Simulation summary

hexagonal copper(II) sulphide (CuS) (P6$_{3}$mc, No. 186), (0001) in-plane biaxial strain of +2.4%, no out-of-plane cell relaxation
functional: GGA-PBEsol
remark: without LO-TO splitting
highest phonon wavenumber at q = 0 (without LO–TO splitting): 310 1/cm
experiment: CuS (P63/mmc): highest zone-centre phonon 475 cm⁻¹ (film, Raman spectroscopy)

orthorhombic Hf$_{2}$PtSi$_{2}$ (Immm, No. 71)
functional: GGA-PBEsol
mean atomic volume: 16.2 Å³ per atom

tetragonal NaBe$_{4}$As$_{3}$ (P4/mmm, No. 123)
functional: PBEsol0
calculated minimum direct energy gap: 2.345 eV

In4PAs3 (C2/m)
functional: HSE06
Debye temperature Θ$_{D}$ from the average sound velocity: 260.0 K

MgZnO2 (Pmmn), +3% biaxial strain in the (100) plane
functional: r²SCAN
maximum distance from Mg to its first-shell neighbors: 2.180 Å
perpendicular strain ε$_{⊥}$ along the (100) normal: -1.726 %

tetragonal MgSc$_{3}$Pd$_{2}$ (P4/mmm, No. 123)
functional: r2SCAN+SOC
density of states within about 0.2 eV of the Fermi energy: 0.717 states/eV per atom

tetragonal Cu$_{2}$ZnPbS$_{4}$ (I$\bar{4}$2m, No. 121)
functional: HSE06
remark: doubtful
calculated minimum direct energy gap: 0.289 eV

monoclinic Na$_{3}$In$_{3}$Se$_{2}$S$_{4}$ (C2/m, No. 12)
functional: SOGGA11
mean atomic volume: 23.2 Å³ per atom

rhombohedral ZrGe$_{4}$SiN$_{8}$ (R3m, No. 160)
functional: GGA-PBEsol
effective mass of electrons: 0.28 m_e

tetragonal TiHg (P4/nmm, No. 129)
functional: optB88-vdW
mean atomic volume: 18.7 Å³ per atom
experiment: TiHg (P4/mmm): volume 18.29 Å³/atom (diffraction)

rhombohedral NbCo$_{3}$Si$_{4}$ (R3, No. 146)
functional: PBEsol+DMFT
largest lasting magnetic moment of any d shell in the paramagnetic regime: 0.181 Bohr magnetons
largest equal-time local magnetic moment of any d shell: 1.724 Bohr magnetons
quasiparticle mass renormalization: 1.305

orthorhombic Ca$_{2}$CdO$_{3}$ (Immm, No. 71)
functional: AFQMC
cohesive energy per atom: 4.753 eV/atom

tetragonal NaIn$_{3}$P$_{2}$Te$_{2}$ (P$\bar{4}$m2, No. 115), same cell size and shape as NaIn$_{3}$P$_{2}$Se$_{2}$
functional: HSE06
remark: without LO-TO splitting
highest phonon wavenumber at q = 0 (without LO–TO splitting): 345 1/cm

ScNiC2 (Amm2)
functional: r²SCAN
E$_{form}$: -0.45 eV/atom

α-Zn2V2O7 (C2/c)
functional: DD-RSH-CAM+SOC
calculated VBM–CBM gap: 5.79 eV

trigonal B$_{2}$NP (P3m1, No. 156), (11$\bar{2}$0) biaxial strain, ε = -1.5%
functional: GFN1-xTB (tight binding)
mean atomic volume: 8.8 Å³ per atom

L12 CrPt$_{3}$ (Pm$\bar{3}$m, No. 221), (001) biaxial strain, ε = +0.75%
functional: HSE06
calculated VBM–CBM gap: 0.00 eV

hexagonal Mo$_{4}$ZnAlC$_{2}$ (P$\bar{6}$m2, No. 187)
functional: GGA-PBEsol
elastic constant C$_{33}$: 316.1 GPa
elastic constant C$_{44}$: 139.3 GPa
polycrystalline Poisson's ratio ν (Hill average): 0.255
v$_{L}$ (polycrystal): 6.758 km/s
aggregate shear-wave velocity V$_{S}$: 3.875 km/s
Debye temperature Θ$_{D}$ from the average sound velocity: 545.1 K

tetragonal K$_{2}$NaLiTe$_{2}$ (P$\bar{4}$m2, No. 115)
functional: PET-MAD-S 1.6 (machine-learned potential)
bulk modulus B: 20 GPa

trigonal Nb$_{4}$Ta$_{3}$Mo$_{2}$ (P$\bar{3}$m1, No. 164)
functional: r²SCAN
remark: without LO-TO splitting
highest phonon wavenumber at q = 0 (without LO–TO splitting): 217 1/cm

monoclinic BiSbTe$_{2}$Br$_{2}$ (Pm, No. 6), same cell size and shape as BiSbTe$_{2}$I$_{2}$
functional: HSE06+D3
frequency of the lowest Γ-point optical mode (negative values denote imaginary frequencies): 42.42 1/cm

tetragonal SrAuZnGa$_{2}$ (I$\bar{4}$m2, No. 119)
functional: GGA-PBEsol
remark: without LO-TO splitting
highest phonon wavenumber at q = 0 (without LO–TO splitting): 202 1/cm

tetragonal Sc$_{6}$Co$_{3}$RuNi$_{2}$ (I4mm, No. 107)
functional: r²SCAN
mean atomic volume: 15.7 Å³ per atom

tetragonal FePtMnNi$_{5}$ (P4/mmm, No. 123)
functional: r²SCAN
mean atomic volume: 11.7 Å³ per atom

Mn2FeGa (P4/mmm)
functional: AM05
E$_{form}$: -0.05 eV/atom

rhombohedral VTiCN (R3m, No. 160), 2.5 GPa
functional: HSE06
remark: without LO-TO splitting
highest phonon wavenumber at q = 0 (without LO–TO splitting): 745 1/cm

monoclinic CuAg$_{2}$Ni$_{3}$O$_{6}$ (C2/m, No. 12)
functional: HSE06
largest single-site spin moment (m$_{max}$): 1.568 Bohr magnetons

cubic dilithium oxide (Li$_{2}$O) (Fm$\bar{3}$m, No. 225), (110) biaxial strain, ε = +1.6%
functional: LDA
strain energy per atom: 2.451 meV atom⁻¹
average in-plane stress (tensile positive): 3.054 GPa

tetragonal HgGaS$_{2}$ (I4/mcm, No. 140)
functional: r²SCAN
E$_{form}$: -0.49 eV/atom

GaAsS4 (#82), pressure: 1.5 GPa
functional: r²SCAN
mean atomic volume: 22.8 Å³ per atom

orthorhombic PbSi$_{4}$C (Imm2, No. 44), [010] axis strained uniaxially by -2.4%
functional: HSE06
mean atomic volume: 18.9 Å³ per atom

MgCN2 (P63/mmc)
functional: r²SCAN
frequency of the lowest Γ-point optical mode (negative values denote imaginary frequencies): 38.17 1/cm
ε$_{∞}$ (isotropic average): 3.208
long-wavelength index of refraction (isotropic average): 1.791
extraordinary minus ordinary refractive index: 0.506